compound & space group & case & theory & remark & result & measured \\
\hline
Zr3AlS & Cmcm & neutral S-on-Al antisite, 30-atom cell & r2SCAN+SOC & - & density of states within about 0.4 eV of the Fermi energy 0.570 states/eV per atom & - \\
trigonal In2Al4N3P3 & P3m1 & point defect V_Al^{0} (site 3 of 4), 48-atom cell & r2SCAN & - & greatest distance moved by any host atom 0.693 Å & - \\
monoclinic BaAgI3 & C2/m & (001)-oriented surface, 20.3 Å film & PBEsol & - & ionization energy 5.18 eV & - \\
orthorhombic Ga5PAs4 & Imm2 & (100)-oriented surface, 6.0 Å film & LDA & doubtful: it includes the strain energy of another functional's geometry & specific surface energy 0.88 J/m^2 & - \\
orthorhombic Sc4SeS3 & Cmmm & point defect Cl_S (site 1 of 2), 1 in 12 & PBEsol & - & substitution energy E_sub 1.86 eV & - \\
trigonal calcium nitride & P-3m1 & (11-20)-oriented surface, 7.7 Å film & HSE06 & - & calculated smallest valence-to-conduction band gap at the same k-point 1.288 eV & bulk Ca3N2 (α, anti-bixbyite, Ia-3): band gap 1.55 eV \\
monoclinic Hf3TiS2Se6 & C2/m & two-dimensional crystal, 2 layers & r2SCAN+D3(BJ) & - & energy of cleavage 0.37 J/m^2 & - \\
triclinic copper(II) tungstate & - & - & N12 & not the ground state & maximum spin magnetic moment on a single atom 0.575 Bohr magnetons & ordered moment 0.67 μB (for Cu) \\
tetragonal Cd4SnSe5 & I4/mmm & (100)-oriented surface, 8.0 Å film & r2SCAN & - & ionization energy 5.42 eV & - \\
PuRu2Si2 & I4/mmm & (100) surface, 4.1 Å film & r2SCAN+SOC & - & magnetic moment 0.91 μB/atom & - \\
tetragonal Pd12Sn3Bi & P4/mmm & point defect Pd_i^{0}, 32-atom cell & r2SCAN & - & density of states within about 0.4 eV of the Fermi energy 0.301 states/eV per atom & - \\
orthorhombic CdHg2Se2Te & Cmc2_1 & - & LDA & doubtful: it includes the strain energy of another functional's geometry & ΔH_f -0.25 eV atom⁻¹ & - \\